Computed values

| Crystal | Symmetry | System | Functional | Volume per atom [A^3/atom] | lab value |
|---|---|---|---|---|---|
| triclinic barium bismuth oxide | P-1, no. 2 | - | r2SCAN | 17.0 | BaBiO3 (C2/m): volume = 16.42 Å³/atom (diffraction) |
| hexagonal Ti2TaC2N | P6_3/mmc, no. 194 | - | r2SCAN | 10.3 | - |
| tetragonal Y2Al25N27 | I-4m2, no. 119 | - | r2SCAN | 10.9 | - |
| tetragonal Hf2Os4AlSb | P4/mmm, no. 123 | - | r2SCAN | 16.0 | - |
| monoclinic Ir9(NH3)2(AsS)9 | P2_1, no. 4 | - | rev-vdW-DF2 | 14.4 | - |
| hexagonal MoAlB4 | P6/mmm, no. 191 | - | r2SCAN | 8.6 | - |
| orthorhombic Co5ZnGeSi | Pmmn, no. 59 | - | r2SCAN | 11.1 | - |
| cubic BaPdAl | P2_13, no. 198 | - | r2SCAN | 27.8 | - |
| monoclinic Ga(SO4)F | C2/c, no. 15 | - | r²SCAN+rVV10 | 11.4 | - |
| tetragonal VCu4 | I4/m, no. 87 | spin-restricted | r2SCAN | 11.9 | - |
| monoclinic SrLuGaSiO6 | P2_1/c, no. 14 | - | r2SCAN | 13.2 | - |
| orthorhombic polonium(IV) oxide | Pbca, no. 61 | - | r2SCAN | 14.8 | PoO2 (Fm-3m): volume = 15.33 Å³/atom (diffraction) |
| tetragonal Sr29Sm2O32 | I4/mmm, no. 139 | - | r2SCAN | 17.3 | - |
| hexagonal Ti2SbTe2 | P6_3/mmc, no. 194 | - | r²SCAN+rVV10 | 25.3 | - |
| La3BiO6 | Ia-3 | - | HSE06 | 18.0 | - |
| tetragonal magnesium gallium sulfide | I-42m, no. 121 | - | r²SCAN+rVV10 | 21.6 | MgGa2S4 (C2/c): volume = 20.81 Å³/atom (diffraction) |
| orthorhombic Li2HgSiO4 | Pnma, no. 62 | - | r2SCAN | 11.3 | - |
| orthorhombic AcThRh2 | Pmmn, no. 59 | - | r2SCAN | 24.6 | - |
| monoclinic Ru3SeS5 | P2_1, no. 4 | - | r2SCAN | 15.4 | - |
| hexagonal iron gallium telluride | P6_3/mmc, no. 194 | - | r2SCAN | 20.6 | - |
| hexagonal Sc2Nb2AlC2Br | P6_3/mmc, no. 194 | - | r2SCAN | 15.5 | - |
| rhombohedral Ni48Si12CAs4 | R-3m, no. 166 | spin-restricted | r2SCAN | 10.6 | - |
| tetragonal BaLaThSc2Si2S | P4/nmm, no. 129 | - | r2SCAN | 27.0 | - |
| monoclinic Mg3Be8Al6Ge2N16 | C2/m, no. 12 | - | r2SCAN | 9.1 | - |